Calculated properties

At the GGA-PBEsol level, N₄NbSc₃ in Pm3̄m shows a volume of 11 Å³/atom. At the GGA-PBE level, Al₂Ga₆NP₇ in Pm (+1.6% biaxial strain in the (100) plane) shows a volume of 20 Å³/atom. At the r2SCAN+D4 level, GaN in P63/mmc shows a volume of 11 Å³/atom. As measured, GaN (P63mc) has a volume of 11.52 Å³/atom (diffraction). At the GGA-PBEsol level, GaO₃Sc in Pm3̄m shows a volume of 10 Å³/atom.